Simulation summary

- Pd4Te (P-421c), (110) surface, 3.8 Å film: HISS density of states within about 0.2 eV of the Fermi energy 0.425 states/eV per atom
- Ge<sub>3</sub>Zr<sub>2</sub>TiO<sub>9</sub> (P3), B<sub>Ge</sub> (site 2 of 3), 1/9 substitution: r²SCAN net spin magnetization integrated over the cell 1 μ_B, largest on-site spin moment 0.232 μ_B
- SnSc<sub>4</sub>C<sub>2</sub>Se (P-6m2), Sn<sub>Se</sub> (q = 0), cell size N<sub>atoms</sub> = 32: vdW-DF-cx density of states within about 0.4 eV of the Fermi energy 0.309 states/eV per atom
- Hf2ZnC (P63/mmc), (10-10) surface, 14.0 Å film: r²SCAN+SOC density of states within about 0.2 eV of the Fermi energy 0.567 states/eV per atom
- anatase-type stannic oxide: HSE06@PBE calculated largest energy gap near the Fermi level 3.329 eV, calculated energy gap between occupied and unoccupied states 3.329 eV; vs measured: SnO2 (phase not stated): band gap 3.5 eV (before swift heavy ion irradiation)
- Ga<sub>6</sub>N<sub>5</sub>As (Cm), V<sub>N</sub> (q = 0) (site 4 of 5), 24-atom supercell, referenced to the pure elements: r²SCAN formation energy 3.37 eV
- Mo2Zn, (10-10) film, about 12 Å thick ({211} on the underlying cubic axes): r²SCAN work function 3.87 eV
- AsSb<sub>4</sub>P (Cm): rev-vdW-DF2 density of states within about 0.4 eV of the Fermi energy 0.156 states/eV per atom, mixing energy relative to AsP<sub>5</sub> and AsSb<sub>5</sub> in the Cm structure 15.53 meV per atom
- CdPb<sub>2</sub>SeTe<sub>2</sub> (C2/m): r²SCAN (remark: doubtful) electron effective mass m* 0.20 m_e
- Pd<sub>8</sub>Ti (I4/mmm): MEAM (force field) bulk modulus K 189 GPa
- Zr<sub>3</sub>SSe<sub>3</sub>Te<sub>2</sub> (P3m1), Sb<sub>Te</sub> (site 1 of 2), 1/8 substitution: LDA (remark: doubtful: it includes the strain energy of another functional's geometry) substitutional energy 1.26 eV
- CoIrSc<sub>2</sub> (Fm-3m): PBEsol density of states within about 0.4 eV of the Fermi energy 0.393 states/eV per atom, spin polarization near E<sub>F</sub> 15.14 %, largest on-site spin moment 0.476 μ_B
- aluminium arsenate (AlAsO<sub>4</sub>) (Cmmm), (100) slab, film thickness 9.0 Å: vdW-DF3-opt1 work function 7.75 eV
- ordered Sn<sub>0.125</sub>Ge<sub>0.875</sub> (R3), V<sub>Ge</sub> (q = 0) (site 3 of 3), cell size N<sub>atoms</sub> = 32: r²SCAN average displacement of first-nearest-neighbor atoms away from the defect site -0.318 Å, maximum atomic displacement in the host lattice 1.129 Å
- ordered SrZr<sub>0.5</sub>Ti<sub>0.5</sub>O<sub>3</sub> (C2/m), Ti<sub>Zr</sub> (q = 0), cell size N<sub>atoms</sub> = 40: LC-ωPBE calculated largest energy gap near the Fermi level 9.087 eV, calculated energy gap between occupied and unoccupied states 9.087 eV
- MgScPtAu (F-43m), (110) surface, 4.6 Å film: r²SCAN+SOC (remark: doubtful) density of states within about 0.2 eV of the Fermi energy 0.642 states/eV per atom
- Al<sub>6</sub>P<sub>3</sub>As<sub>2</sub>Sb (Cm), Hg<sub>Al</sub> (site 4 of 6), 1/36 substitution: r²SCAN unit cell dimension a 13.33 Å, b lattice parameter 3.974 Å, unit-cell parameter c 11.40 Å, ⟨d<sub>NN</sub>⟩ (dopant site, 4-fold coordination) 2.578 Å, ΔV<sub>atom</sub>/V<sub>atom</sub> 0.408 %
- orthorhombic magnesium germanium nitride: r²SCAN+rVV10 calculated largest energy gap near the Fermi level 3.338 eV, calculated energy gap between occupied and unoccupied states 3.338 eV; vs measured: MgGeN2 (Pna21): band gap 4.28 eV (film, optical transmittance)
- AlCu<sub>4</sub>Ca<sub>2</sub>Ge<sub>3</sub> (P-4m2): HSE06 density of states within about 0.4 eV of the Fermi energy 0.322 states/eV per atom
- SnBiAgS<sub>4</sub> (Imma), Al<sub>Sn</sub>, 1/4 substitution: PBEsol calculated energy gap between occupied and unoccupied states 0.000 eV
- Ni<sub>2</sub>PtFe (I-4m2), (100) slab, film thickness 5.4 Å: r²SCAN density of states within about 0.2 eV of the Fermi energy 0.932 states/eV per atom, spin polarization near E<sub>F</sub> -70.21 %, largest on-site spin moment 3.427 μ_B
- InGeI<sub>3</sub> (Cmcm): HSE06 calculated E<sub>gap</sub> 2.20 eV
- HfSn2S6 (C2/m), sheet, 2 layers: LDA calculated E<sub>gap</sub> 0.79 eV
- Nb<sub>2</sub>CN (P3m1), (11-20) slab, film thickness 7.7 Å: HISS work function 3.58 eV